Calculated properties

According to HSE06@PBE, Pb4Nb2O9 in P-3m1 has a calculated minimum direct energy gap of 3.789 eV.
According to HSE06 hybrid DFT, cubic perovskite LaAlO<sub>3</sub> (under uniaxial strain of +1.5% in the [110] direction) has a calculated minimum direct energy gap of 4.815 eV. Experiment gives unstrained LaAlO3 (R-3c) a band gap of 5.6 eV (single crystal, optical measurement).
At the HSE06 hybrid DFT level, Nb<sub>2</sub>O<sub>5</sub> in Pbam, No. 55 shows a calculated minimum direct energy gap of 4.035 eV. As measured, Nb2O5 (orthorhombic, Pbam) has a band gap of 3.5 eV.
According to DFT-LDA, Sn2HfGeP4 in Cm (remark: doubtful: the gap is so narrow that the bands may be crossed or inverted) has a calculated minimum direct energy gap of 0.576 eV.
According to HSE06@PBE, ordered Sn<sub>1.5</sub>Ge<sub>1.5</sub>N<sub>4</sub> in R3, No. 146 (biaxially strained by -1.6% in the (0001) plane) has a calculated minimum direct energy gap of 2.048 eV.
At the DFT-LDA level, ordered CdTe<sub>0.25</sub>S<sub>0.75</sub> in P-43m, No. 215 shows a calculated minimum direct energy gap of 0.515 eV.
According to HSE06@PBE, ordered Mg<sub>0.25</sub>Cd<sub>0.25</sub>Zn<sub>0.5</sub>O in Cm, No. 8 (under uniaxial strain of +3% in the [010] direction) has a calculated minimum direct energy gap of 2.482 eV.
At the DFT-LDA level, ZrSnS<sub>3</sub>Se in P3m1, No. 156 (under uniaxial strain of +1.5% in the [1-100] direction) shows a calculated minimum direct energy gap of 1.087 eV.